Simulation summary

1. As2STe2 (P2/m, #10): r2SCANh computed smallest direct gap 0.632 eV
2. Rb2Ag2TiSe4 (C222, #21): HSE06 computed smallest direct gap 2.597 eV, median energy of the optical transitions 6.049 eV
3. tin (P43212, #96): r2SCAN computed smallest direct gap 0.330 eV; vs measured: Sn (α, Fd-3m): band gap 0.0 eV (300 K)
4. KLiTlAs (R3m): HSE06 computed smallest direct gap 1.240 eV, hole mass (harmonic mean over directions) 0.501 m_e
5. SrPbZn2Cl8 (I-4, #82): r2SCAN computed smallest direct gap 4.824 eV
6. CuAgSbO3 (Pc, #7), on the lattice of CuAgBiO3: HSE06 computed smallest direct gap 2.240 eV, hole mass (harmonic mean over directions) 1.924 m_e
7. calcium thiosilicate (P21/m, #11): HSE06 computed smallest direct gap 3.886 eV
8. C6H5N3OS (P21, #4), at 6 GPa: HSE06+D3(BJ) computed smallest direct gap 3.256 eV, hole mass (harmonic mean over directions) 2.652 m_e
9. C40H42 (P-1, #2): HSE06+D3(BJ) computed smallest direct gap 2.273 eV; vs measured: C40H42 (P-1): optical gap 2.47 eV (film, optical absorption onset)
10. Rb3Cl2Br (P-3m1, #164), on the lattice of K3Cl2Br: HSE06@PBE computed smallest direct gap 6.129 eV
11. Mg3Hg2SeTe4 (R3m, #160), +2% biaxial strain in the (0001) plane, other dimensions held: AM05 computed smallest direct gap 0.582 eV
12. Pb4CdTe5 (C2/m): TASK computed smallest direct gap 1.742 eV
13. Pb2Zr3O8 (C2/m): mBEEF computed smallest direct gap 3.731 eV
14. Sr2PtH4 (I4/mmm, #139): PBEsol computed smallest direct gap 1.267 eV
15. ScLiHfSe4 (Imma): HSE06 computed smallest direct gap 1.623 eV
16. Pb2Cd3SeTe4 (Cm, #8): M06-SX computed smallest direct gap 1.942 eV
17. C11H24Cl6Al2Te2 (P-1, #2): HSE06+D3 computed smallest direct gap 5.260 eV, hole mass (harmonic mean over directions) 8.811 m_e
18. ruthenium(VIII) oxide (C2/c, #15), -2% biaxial strain in the (001) plane: LDA computed smallest direct gap 2.635 eV
19. CaSnTe2 (P4/mmm, #123): GLLB-SC (remark: doubtful) computed smallest direct gap 0.539 eV
20. AgBiSiSe4 (I-4, #82), on the lattice of AgInSiSe4: PBE0 computed smallest direct gap 2.553 eV
21. LiAgAlInS4 (I-4): HSE06 computed smallest direct gap 3.080 eV, shear modulus (Hill average) 20.72 GPa, Young's modulus (Hill average) 54.71 GPa, elastic constant C11 67.69 GPa, elastic constant C12 39.93 GPa, elastic constant C13 43.55 GPa
22. C17H22B10 (P-1, #2), at 2 GPa: HSE06+D3 computed smallest direct gap 2.729 eV, hole mass (harmonic mean over directions) 3.047 m_e
23. Ca2Ga2O5 (Ima2, #46), +2% biaxial strain in the (001) plane, other dimensions held: HSE06 computed smallest direct gap 3.582 eV
24. Ca5B3O9F (Cm): LDA computed smallest direct gap 4.080 eV